DFT results

CsRbH$_2$Br$_4$ (I422, no. 97) | PBEsol+D3 | conduction-band effective mass 0.35 m0
Ba$_2$TlNbO$_6$ (I4/m, no. 87) | r2SCAN0+SOC | volume 14.6 Å³/atom
body-centered cubic Ba, +1.5% biaxial strain in the (001) plane | r2SCAN meta-GGA | volume 66.2 Å³/atom; vs experiment: unstrained Ba (Im-3m): volume = 62.50 Å³/atom (5 K, diffraction)
CaHf2Pt3 (P4/mmm) | AM05 | D(E) averaged from about 0.2 eV below to about 0.2 eV above E$_F$ 0.586 states/eV per atom
InGa3AlN5 (R3m) | DFT (PBEsol) | calculated energy band gap 0.76 eV
ZnHg$_7$SSe$_7$ (P3m1, no. 156) | r2SCAN meta-GGA (remark: without LO-TO splitting) | highest-frequency Γ mode without LO–TO splitting 256 1/cm
MgPtPdGe (Pmmm, no. 47) | DFT (PBEsol) | ΔE$_f$ -0.59 eV per atom
RbCsMgBr$_4$ (I4mm, no. 107) | DFT (PBEsol) | elastic stiffness constant C$_{44}$ 4.17 GPa | highest Gamma-point phonon wavenumber of the calculated cell 224.2 1/cm | Poisson's ratio from the Hill-averaged bulk and shear moduli 0.307 | speed of sound (longitudinal, polycrystalline) 2.691 km/s | aggregate shear-wave velocity V$_S$ 1.421 km/s | Θ$_D$ (elastic) 145.0 K
Te (P3$_1$21, no. 152), -1% uniaxial strain along [0001] | HSE06 hybrid DFT (remark: without LO-TO splitting) | highest-frequency Γ mode without LO–TO splitting 159 1/cm; vs experiment: unstrained Te (P3221): highest zone-centre phonon = 142 cm⁻¹ (Raman)
CsK2InCl6 (R3) | DFT (PBEsol) | lowest Γ-point phonon frequency excluding acoustic modes (imaginary reported as negative) 40.45 1/cm | average ε$_∞$ 2.563 | direction-averaged n(0) 1.601 | linear birefringence (e-ray index minus o-ray index) -0.005
PtSSe (C2/m), +1.2% biaxial strain in the (100) plane | PET-OMat-S+D3(BJ) (machine-learned potential) | lowest Γ-point phonon frequency excluding acoustic modes (imaginary reported as negative) 99.61 1/cm
Mg2LaZn2 (I4/mmm), -1% biaxial strain in the (110) plane | DFT-LDA | volume 21.3 Å³/atom